DFT results

MnTi₂S₂Se₂ (space group C2/m, no. 12) | SevenNet-0 (machine-learned potential) | bulk modulus K: 57 GPa
cubic BN | PBE+D3 | bulk modulus K: 379 GPa [observed: bulk modulus 401 GPa (zincblende, ceramic)]
cubic perovskite KMnF3 (space group Pm-3m) | MACE-MPA-0 (machine-learned potential) (remark: not the ground state) | bulk modulus K: 58 GPa [observed: bulk modulus 64 GPa (cubic perovskite, 298 K, Murnaghan equation of state fit, X-ray diffraction under pressure)]
Ba₂SrSn₃O₉ (space group Cmmm, no. 65) | rigid-ion Morse (force field) | bulk modulus K: 154 GPa
ordered Ge₀.₅Si₀.₅O₂ (space group P4̄2₁m, no. 113) | MACE-MPA-0 (machine-learned potential) | bulk modulus K: 244 GPa
Ba₂PbSnO₆ (space group Fm3̄m, no. 225) | MACE-MPA-0 (machine-learned potential) | bulk modulus K: 120 GPa
B2 RhAl | GGA-PBEsol | bulk modulus K: 213 GPa
L12 AuAg₃ | GGA-PBEsol | bulk modulus K: 132 GPa